ScGe₂SbTe₅ (space group P3m1, no. 156), neutral O interstitial, supercell of 36 atoms / DFT-PBE / calculated largest E_g near the Fermi energy 0.371 eV / calculated E_gap (HOMO-LUMO) 0.371 eV
WSSe (space group R3m, no. 160), neutral S vacancy, supercell of 36 atoms / GFN1-xTB (tight binding) / calculated largest E_g near the Fermi energy 0.948 eV / calculated E_gap (HOMO-LUMO) 0.948 eV [measured: WSSe (R3m): optical gap 1.84 eV (film, 1 layer, photoluminescence band centre)]
Al4PAs3 (space group Pmm2), neutral As-on-P antisite, 32-atom cell / SCAN / calculated largest E_g near the Fermi energy 1.642 eV / calculated E_gap (HOMO-LUMO) 1.642 eV
Si₉Ge₃N₁₆ (space group P1, no. 1), O replacing N (site 3 of 16), substituted fraction x = 1/16 / DFT-PBE / calculated largest E_g near the Fermi energy 3.216 eV / calculated E_gap (HOMO-LUMO) 0.000 eV
AlSc₃YN₅ (space group Cm, no. 8), Mn replacing Sc (site 3 of 3), substituted fraction x = 1/9 / PBE0 (remark: doubtful) / calculated largest E_g near the Fermi energy 1.966 eV
BiSbS₃ (space group Cm, no. 8), neutral S vacancy (next to 2 Sb), supercell of 30 atoms / PBE+D3(BJ) / calculated largest E_g near the Fermi energy 0.314 eV / calculated E_gap (HOMO-LUMO) 0.256 eV
zinc-blende SiGe, neutral native Ge interstitial, supercell of 54 atoms / DFT-HSE06 / calculated largest E_g near the Fermi energy 0.939 eV / calculated E_gap (HOMO-LUMO) 0.939 eV [measured: Si0.5Ge0.5 (alloy, amorphous): optical gap 1.45 eV (film, hydrogenated a-Si,Ge:H, about 50 at.% Ge, glow discharge, Tauc plot)]
GaAl5P6 (space group C222) / DFT-PBEsol / calculated largest E_g near the Fermi energy 1.495 eV / calculated E_gap (HOMO-LUMO) 1.495 eV
Mg2Sn3O8 (space group P63mc), Li substituting for Mg (6-fold site), 1 in 4 / DFT-HSE06 / calculated largest E_g near the Fermi energy 3.355 eV / calculated E_gap (HOMO-LUMO) 0.000 eV / total spin magnetic moment of the cell 1 Bohr magnetons / maximum site-projected spin moment 0.114 Bohr magnetons
Sn₂Zr₂S₅Se₃ (space group Cm, no. 8) / SCAN / calculated largest E_g near the Fermi energy 0.261 eV / calculated E_gap (HOMO-LUMO) 0.261 eV
HfZrTiSe6, neutral Se-on-Hf antisite in a sheet, 36-atom cell / DFT-HSE06 / calculated largest E_g near the Fermi energy 1.077 eV / calculated E_gap (HOMO-LUMO) 1.077 eV
hexagonal La2O2S (space group P-3m1) / DFT-r2SCAN / calculated largest E_g near the Fermi energy 3.412 eV / calculated E_gap (HOMO-LUMO) 3.412 eV
Ga4TeSe3 (space group P3m1) / DFT-HSE06 / calculated largest E_g near the Fermi energy 1.228 eV / calculated E_gap (HOMO-LUMO) 1.228 eV
pyrite-type ZnSe₂, S replacing Se, substituted fraction x = 1/16 / DFT-HSE06 / calculated largest E_g near the Fermi energy 1.703 eV / calculated E_gap (HOMO-LUMO) 1.703 eV
MoW₃S₈ (space group Pmm2, no. 25), neutral S vacancy (site 3 of 4), supercell of 24 atoms / HSE06@PBE / calculated largest E_g near the Fermi energy 0.967 eV / calculated E_gap (HOMO-LUMO) 0.967 eV [measured: Mo0.25W0.75S2 (alloy, P63/mmc): optical gap 1.9 eV (1 layer, reflectance contrast at room temperature)]
Mg₄GeSiO₈ (space group P3m1, no. 156) / DFT-PBE / calculated largest E_g near the Fermi energy 3.837 eV / calculated E_gap (HOMO-LUMO) 3.837 eV
HfZrO4 (space group P21), neutral Zr-on-Hf antisite, 24-atom cell / DFT-PBEsol / calculated largest E_g near the Fermi energy 3.951 eV / calculated E_gap (HOMO-LUMO) 3.951 eV
2H-SiC (space group P6₃mc, no. 186), biaxially strained by -0.75% in the (0001) plane / RPBE / calculated largest E_g near the Fermi energy 2.192 eV / calculated E_gap (HOMO-LUMO) 2.192 eV [measured: unstrained SiC (2H, P63mc): band gap 3.2 eV]
MgMnTe2 (space group P-4m2), Fe substituting for Mn, 1 in 8 / DFT-PBEsol / calculated largest E_g near the Fermi energy 1.046 eV / calculated E_gap (HOMO-LUMO) 0.000 eV
Sn₂GeSi₅ (space group Cmm2, no. 35) / HSE06@PBE / calculated largest E_g near the Fermi energy 0.659 eV / calculated E_gap (HOMO-LUMO) 0.659 eV
GeSi15 (space group Cm), neutral Ge interstitial, 48-atom cell / DFT-r2SCAN / calculated largest E_g near the Fermi energy 0.259 eV / calculated E_gap (HOMO-LUMO) 0.000 eV
Ca₂GeO₄ (space group P2₁/c, no. 14), N replacing O (site 2 of 4), substituted fraction x = 1/16 / DFT-PBE / calculated largest E_g near the Fermi energy 2.739 eV / calculated E_gap (HOMO-LUMO) 0.629 eV
WSeTe (space group P3m1, no. 156) / DFT-PBE / calculated largest E_g near the Fermi energy 0.475 eV / calculated E_gap (HOMO-LUMO) 0.475 eV
AlGa₅N₆ (space group Cm, no. 8), Si replacing Ga (site 3 of 5), substituted fraction x = 1/15 / DFT-PBE (remark: doubtful) / calculated largest E_g near the Fermi energy 2.094 eV